Calculated properties

Experimentally, GaAs (F-43m) has a highest zone-centre phonon of 269.1 cm⁻¹ (polycrystal, 295 K, micro-Raman).
Task: estimate the PBE result for zinc-blende GaAs (F-43m) (remark: without LO-TO splitting).
Answer: maximum zone-center phonon frequency (no LO-TO splitting) 252 cm^-1

Task: estimate the PET-OMat-S (machine-learned potential) result for B4 Co1 Fe2 Pd1 (No. 6).
Answer: Voigt–Reuss–Hill shear modulus 110.5 GPa and VRH Young's modulus 288.9 GPa

Task: estimate the PBEsol result for inverse perovskite Sc₃InC.
Answer: incompressibility 106 GPa

Task: estimate the PBEsol result for Cd2 Hg1 S2 Se1 (No. 156).
Answer: unit cell dimension a 4.192 angstrom, lattice constant c 10.27 angstrom, calculated density 6.043 g/cm^3, mean nearest-neighbor separation 2.545 angstrom, shortest center-to-vertex distance in the S coordination polyhedron 2.514 angstrom and maximum distance from S to its first-shell neighbors 2.560 angstrom

Task: estimate the GFN1-xTB (tight binding) result for Al2 As1 Ga4 P5 (No. 8) (under biaxial strain of +2% in the (001) plane).
Answer: cell volume per atom 22.7 Å³/atom

Task: estimate the rev-vdW-DF2 result for a 2D sheet of Al1 N1 (ε_biax = -0.8% in plane).
Answer: ionization energy 5.48 eV

Task: estimate the GFN1-xTB (tight binding) result for Al4 As1 P2 Sb1 (No. 25) (under biaxial strain of -1% in the (010) plane).
Answer: cell volume per atom 21.9 Å³/atom

Task: estimate the HSE06 result for a sheet of Cu2WS4.
Answer: conduction band minimum below the vacuum level 3.89 eV

Q: What does PBEsol give for Au2 Zn1 (No. 227) (with the lattice vectors of Au₂Pb)?
A: The DOS near EF (about ±0.2 eV) is 0.313 states/eV per atom.

Task: estimate the PBEsol result for Pb1 S1 Se1 Sn1 (No. 160).
Answer: cell volume per atom 25.9 Å³/atom

Q: What does r²SCAN give for C6 Hf5 Nb1 (No. 12) (under biaxial strain of -2% in the (001) plane)?
A: The cell volume per atom is 11.8 Å³/atom.

Task: estimate the PBEsol result for IrPdNi2Si2Ge2 (Pm) (+1.5% biaxial strain in the (001) plane).
Answer: DOS near EF (about ±0.2 eV) 0.306 states/eV per atom, E_strain 5.104 meV/atom and mean biaxial stress (tension positive) 3.815 GPa